Computed values

* α-iron sesquioxide (R-3c), share: 12: HSE06 with 12% exact exchange band gap by HSE06 with 12% exact exchange 1.93 eV [measured: band gap = 2.0 eV (hematite (corundum type), literature experiment)]